Simulation summary

zinc(II) chloride [P4_2/mnm] was studied in MACE-MPA-0 (machine-learned potential), where its volume equals 23 Å³ per atom. When ZnCl2 (P21/c) is measured, the volume is 25.33 Å³/atom (diffraction).

cobalt ferrite [Fd-3m] (-1% equibiaxial strain in (001)) was studied in PBE+U, where its largest spin moment on one atom equals 4.331 μB.

Within GGA-PBE, RuPb2TaO6 [Fm-3m] is found to have a magnetic moment of 0.1 μB per atom.

GeBi3InSe7 [P3m1] was studied in DFT-LDA (remark: doubtful), where its electron effective mass equals 0.16 electron masses.